Compound, Space group, Theory, Formation energy [eV per atom], expt.
Co2MnGe, Fm-3m, "PET-OMat (a learned potential that was trained on PBE), at its own relaxed structure and not DFT's", -0.2, "formation enthalpy -127 kJ/mol (give or take 0.031, at 298 K, by direct synthesis calorimetry)"
vysotskite (PdS), P42/m, PBE, -0.4, "formation enthalpy -75 kJ/mol (298 K, thermochemical tables)"
cubic F2Sr, Fm-3m, optB88-vdW, -4.2, formation enthalpy -1214.6 kJ/mol (298 K)
Ba3Bi2O9Te, P-3c1, PBEsol, -2.0, -